First-principles data

r2SCAN predicts that Ti4In2C [Pnnm] has a D_calc of 6.03 g/cc, a formation energy ΔE_cp relative to the most competing phases of 121 meV atom⁻¹, a cohesive energy (E_coh) of 4.88 eV per atom and a density of states at the Fermi level of 0.48 per eV per atom.
HSEsol predicts that Cu3In2GaSe6 [C2, #5] has a heat of formation of -0.60 eV per atom.
RPBE predicts that Ca2Ga3 [Immm] (remark: −0.49 eV on another face) has a ΔE_H (RPBE) of -0.21 eV.
r2SCAN predicts that Ga4GeSb2Te [I-42m, #121] has a mean atomic volume of 27.7 A^3/atom.
r2SCAN predicts that B2 TiRu has a mean atomic volume of 14.4 A^3/atom. When it is measured, the volume is 14.42 Å³/atom (diffraction).
r2SCAN predicts that SrAlSiN3 [P21, #4] has an electronic part of the relative permittivity at the r²SCAN level of 4.56.
r2SCAN predicts that LaAuSb2 [P4/nmm, #129] has a mean atomic volume of 26.5 A^3/atom. Experimentally, it has a volume of 25.66 Å³/atom (diffraction).
r2SCAN+rVV10 gives the (010) face of wolframite-type MgWO4 [P2/c, #13] a VBM depth below vacuum of 7.31 eV.
HSE06 gives BiGaO3 [Pcca, #54] a computed E_g^dir of 3.15 eV.
r2SCAN predicts that the (010) face of SrNiAl4 [Cmcm, #63] (remark: on (010), next to Al and Sr) has a r2SCAN final-state (FS) energy of NH3 split into neighbouring adsorbates of -1.41 eV.
r2SCAN gives the (11-3) face of Sr2Pd2Sb [C2/c, #15] an electron work function of 3.13 eV.
r2SCAN+rVV10 gives Au3SnP7 [P21/m] a mean atomic volume of 19.2 A^3/atom.
r2SCAN gives Sr2TmTaO6 [P21/c] a D_calc of 7.46 g/cc and a formation energy ΔE_cp relative to the most competing phases of -58 meV atom⁻¹.
r2SCAN gives the (310) surface of CuAl5Se8 [F-43m] (remark: perhaps lowered by a distortion) a γ_surf of 0.47 J m⁻².
r2SCAN gives the (21-31) face of Ca2Mg12Pt7 [P-6, #174] a γ_surf of 1.08 J m⁻².
r2SCAN gives Zr4Cu3As8 [P-4m2, #115] a bulk elastic modulus of 117 GPa.